Simulation summary

Within r2SCAN meta-GGA, rhombohedral NaCu5S6 in R-3m is found to have a ΔE_f of -0.39 eV per atom. Within the Hubbard-I limit (on PBEsol, with multiplets scaled to measurement), SmMgZn2 in Fm-3m is found to have an unoccupied 4f level position (E_F = 0) of 1.16 eV and a lanthanide valence in the Hubbard-I approximation of 3. monoclinic KSH in P21/m was studied in r2SCAN meta-GGA, where its volume equals 23.1 Å^3/atom. NbNi2Be3 in R3m was studied in r2SCAN meta-GGA, where its volume equals 10.3 Å^3/atom. tetragonal GdHfAl6 in I4mm was studied in r2SCAN meta-GGA, where its volume equals 18.3 Å^3/atom. orthorhombic CsNb2Cl7 in Fdd2 was studied in HSE06 hybrid DFT, where its magnetic moment per atom equals 0.00 Bohr magnetons per atom. triclinic NaCrF3 was studied in r2SCAN+U, where its ΔE_f equals -2.81 eV per atom. monoclinic CrF2 in P21/c was studied in PBE0, where its computed energy band gap equals 4.86 eV. tetragonal Pd2Ga in I4/mmm (compare: structure) was studied in GGA-PBEsol, where its band gap calculated with the PBEsol functional equals 0.00 eV. Within r2SCAN meta-GGA, tetragonal GdCoIn5 in P4/mmm is found to have a ΔE_f of -0.30 eV per atom. Within r2SCAN meta-GGA, LaBe2H7 in Cm is found to have a calculated density of 3.14 g cm⁻³ and a cohesive energy of 3.13 eV per atom. monoclinic NaAlS2 in C2 was studied in r2SCANh, where its magnetic moment per atom equals 0.00 Bohr magnetons per atom. Cs3AuSn4 in Pmmn was studied in r2SCAN meta-GGA, where its volume equals 43.9 Å^3/atom. Within r2SCAN meta-GGA, tetragonal BaPbCu2O4 in I4mm is found to have a maximum spin polarization of the current over all directions of 29 %, a largest altermagnetic band splitting of 0.31 eV, a mean altermagnetic band splitting of 0.076 eV and an E(lowest non-altermagnetic order) − E(lowest altermagnetic order) of 0.4 meV per magnetic atom. orthorhombic SrInGaO4 in Pnma was studied in r2SCAN meta-GGA, where its calculated density equals 5.32 g cm⁻³, its E_hull (compound itself excluded from the hull) equals 14 meV per atom and its cohesive energy equals 4.96 eV per atom. cubic Pt3Si in Pm-3m was studied in r2SCAN meta-GGA, where its calculated density equals 17.44 g cm⁻³, its E_hull (compound itself excluded from the hull) equals 266 meV per atom, its cohesive energy equals 5.74 eV per atom and its electronic density of states at the Fermi level N(E_F) equals 0.34 per eV per atom. In the lab, Pt3Si (phase not stated) shows a density of 17.549 g/cm³ (X-ray).